DFT results

We ran DFT (PBEsol) on Sc2RuNi (No. 225) and found that its volume is 15.5 Å³/atom. We ran PBE0 on Sc3In2Al2N7 (R-3m) (+1% biaxial strain in the (0001) plane) and found that its volume is 10.9 Å³/atom. When strontium monoaluminate (No. 62) is calculated with r2SCAN+rVV10, the volume is 10.1 Å³/atom. In the lab, SrAl2O4 (P21) shows a volume of 13.71 Å³/atom (diffraction). When In2AlGaNAs3 (No. 8) is calculated with DFT (PBEsol), the volume is 21.5 Å³/atom.